Calculated properties

We ran DFT-HSE06 on Ba3Al3TaSi2O14 [P321] and found that its calculated VBM–CBM gap is 6.2 eV.
We ran DFT-HSE06 on Na2CaAl2SiO4(PO4)2 [I41/acd] and found that its calculated VBM–CBM gap is 7.3 eV.
We ran r2SCANh on YAgBi22Al8O48 [Pm] and found that its calculated VBM–CBM gap is 1.7 eV.
When Y$_2$Si$_2$O$_7$ [#13] is calculated with DFT-HSE06, the calculated VBM–CBM gap is 7.0 eV.
When RbInO2 [R-3m] is calculated with DFT-HSE06, the calculated VBM–CBM gap is 3.6 eV.
We ran DFT-r2SCAN on Y6N5F [C2/m] and found that its calculated VBM–CBM gap is 0.0 eV.
When Be2Sn2AsP3 [C2] is calculated with DD-r2SCANH with spin-orbit coupling, the calculated VBM–CBM gap is 1.5 eV.
When Ge$_3$MoTe$_3$O$_2$F$_{16}$ [#5] is calculated with r2SCAN+rVV10, the calculated VBM–CBM gap is 2.2 eV.
We ran DFT-HSE06 on BaZn(CN$_2$)$_2$ [#122] and found that its calculated VBM–CBM gap is 5.0 eV.
We ran DFT-r2SCAN on Sr12Bi11Cu12CmS36 [Pm] and found that its calculated VBM–CBM gap is 1.6 eV.
When NaCaNd$_3$GeS$_4$ [#8] is calculated with DFT-HSE06 (remark: 4f levels left out), the calculated VBM–CBM gap is 0.6 eV.
We ran DFT-HSE06 on HgB$_4$Se$_4$ [#164] and found that its calculated VBM–CBM gap is 0.8 eV.
When Ba$_2$Sr$_2$CdSc$_2$HfO$_8$Te$_2$ [#119] is calculated with DFT-HSE06, the calculated VBM–CBM gap is 2.9 eV.
When bismuth scandium sulfide (BiScS$_3$) [#62] is calculated with HSE06+D3, the calculated VBM–CBM gap is 2.1 eV.
We ran HSEsol on Pb$_7$Al$_{16}$CrSe$_{16}$S$_{16}$ [#3] and found that its calculated VBM–CBM gap is 2.6 eV.
When scandium gallium oxide (ScGa$_3$O$_6$) [#11] is calculated with DFT-HSE06, the calculated VBM–CBM gap is 4.7 eV.
We ran DFT-r2SCAN on SrPb$_2$NdGaTi$_3$O$_{12}$ [#4] (remark: 4f levels left out) and found that its calculated VBM–CBM gap is 2.6 eV.
We ran DFT-r2SCAN on TeO$_3$ [#227] and found that its calculated VBM–CBM gap is 1.1 eV. In the lab, TeO3 (R-3c) shows an optical gap of 3.1 eV (at an unstated temperature, by diffuse reflectance).
We ran DFT-HSE06 on Cs$_2$Ge$_2$O$_3$ [#199] and found that its calculated VBM–CBM gap is 2.4 eV.
We ran DFT-HSE06 on LiAgMgZn3Al2O8 [P2] and found that its calculated VBM–CBM gap is 2.6 eV.
We ran G0W0 with spin-orbit coupling on lead oxide (PbO) [#39] and found that its calculated VBM–CBM gap is 2.5 eV. Measurements on PbO (P4/nmm) find a band gap of 1.94 eV (an indirect gap, at 300 K, by optical absorption, on a single crystal).
We ran DFT-HSE06 on C-type Lu$_2$Si$_2$O$_7$ and found that its calculated VBM–CBM gap is 6.5 eV. In experiments on it, the optical gap is 7.15 eV (10 K, exciton peak in synchrotron VUV luminescence excitation).
When rubidium lanthanum indium oxide (RbLa$_2$InO$_5$) [#62] is calculated with DFT-HSE06, the calculated VBM–CBM gap is 4.3 eV.
When Al$_2$TeO$_6$ [#62] is calculated with DFT-r2SCAN, the calculated VBM–CBM gap is 3.3 eV.